Simulation summary

PBEsol predicts that ZnCd₂S₂Se (Imm2, no. 44) (-2.4% uniaxial strain along [010]) (remark: without LO-TO splitting) has a highest-frequency Γ mode without LO–TO splitting of 313 cm⁻¹. WC predicts that MoTeSe (P3m1) has a Fermi-surface average of vF of 2.889 10⁵ m/s. PBE predicts that SnBaO₂Se (P4/mmm, no. 123) has a lowest ω_opt(Γ) (< 0 if imaginary) of -120.8 cm⁻¹. PBEsol predicts that fcc Au has a volume of 17.0 A^3/atom. Experiment gives it a volume of 16.96 Å³/atom (diffraction). PET-MAD-S 1.6+D3(BJ) (machine-learned potential) predicts that ZnPb₃S₃Se (Pm, no. 6) has a heat of formation of -0.62 eV atom⁻¹. PBEsol predicts that half-Heusler ZnNiSb has a calculated density of 8.168 g/cc, an average nearest-neighbor distance of 2.532 Å, a unit cell dimension a of 5.847 Å and an avg. NN distance at the Zn site (4 neighbors) of 2.532 Å. PBE gives HfGeO₄ (I4̄m2, no. 119) a heat of formation of -2.51 eV atom⁻¹. LDA gives InScYN₃ (P3m1, no. 156) (remark: doubtful) a hole eff. mass (directional harmonic avg.) of 0.419 m₀. LDA gives an atomically thin sheet of TiSnSe₄ (on the lattice of SnGeSe4) a density of states within about 0.2 eV of the Fermi energy of 0.267 states/eV per atom. PBEsol predicts that Al₄Sr (I4/mmm, no. 139) has a unit cell dimension a of 4.410 Å, a c-axis length of 11.19 Å, a calculated density of 2.984 g/cc and an average nearest-neighbor distance of 2.779 Å. Measurements on it find a = 4.459 Å and a density of 2.948 g/cm³ (X-ray density). r2SCAN gives ZnHgTe₂ (R3m, no. 160) a bulk modulus of 44 GPa. PBE predicts that Ta₂O₅ (Cmmm, no. 65) (-1.5% biaxial strain in the (001) plane) has a hole eff. mass (directional harmonic avg.) of 2.198 m₀, a strain energy of 12.20 meV/atom and a direction-averaged in-plane stress σip (positive for tension) of -9.176 GPa.